{"formula": "C4Nb3Ti", "sg": "Cmmm", "xc": "anisotropic Eliashberg theory in r2SCAN", "anisotropic Migdal–Eliashberg critical temperature Tc (r²SCAN, SOC-corrected where applicable) [K]": 11.3}
{"formula": "YAB (Al3B4O12Y)", "sg": "R32", "xc": "r2SCAN+rVV10", "volume [Å³ per atom]": 8.9, "experimental value": "volume = 9.03 Å³/atom (diffraction)"}
{"formula": "Sr2CdP2", "sg": "Cmc21", "xc": "HSE06", "formation energy from the elements [eV/atom]": -1.02}
{"formula": "CaHfPt2", "sg": "P4/mmm", "xc": "r²SCAN", "shear modulus μ [GPa]": 43, "E-modulus [GPa]": 114}